DFT results

1. ZrGeO4 (I41/a), +4.5% biaxial strain in the (001) plane: rigid-ion Morse (force field) volume per atom 11 Å³ per atom; vs lab value: unstrained ZrGeO4 (I41/a): volume 10.41 Å³/atom (diffraction)
2. IrNiCu (I4mm): DFT (PBEsol) (remark: without LO-TO splitting) highest optical phonon frequency at Γ 266 cm^-1
3. Rb2PbZn2S4 (C2/m): r2SCAN meta-GGA formation energy from the elements -1.1 eV atom⁻¹
4. Co4Ti3Ni (Im-3m): r2SCAN meta-GGA formation energy from the elements -0.3 eV atom⁻¹
5. LuCuO2 (P6_3/mmc): DFT (PBEsol) static dielectric constant κ 11
6. Co3PtN (Pm-3m): MACE-MPA-0 (machine-learned potential) lowest optical-branch frequency at the BZ center (negative for an imaginary mode) 88.38 cm^-1
7. CuBiW2O8 (P1), biaxially strained by +1% in the (001) plane: r2SCAN meta-GGA static dielectric constant κ 45
8. ordered NiGe0.5Si0.5 (Pmn2_1): SCAN calculated band gap 0.0 eV
9. ZnSbP (I212121), on the lattice of ZnAsP: vdW-DF3-opt2 DOS within ~0.2 eV of EF 0.010 states/eV per atom
10. BaAl2Ge2 (I4/mmm): WC formation energy from the elements -0.4 eV atom⁻¹
11. Ba2Zn4AlGaGe2 (Amm2): PET-MAD-S 1.6 (machine-learned potential) bulk modulus B 53 GPa
12. TaZr3Ga2 (Fmm2): MACE-MPA-0 (machine-learned potential) G_VRH 42.77 GPa, E_Hill 113.2 GPa, Poisson's ratio (Voigt–Reuss–Hill average) 0.323, longitudinal sound velocity vl (polycrystalline) 4.384 km s⁻¹, shear sound speed (polycrystalline) 2.241 km s⁻¹, Debye temperature from elastic constants 278.6 K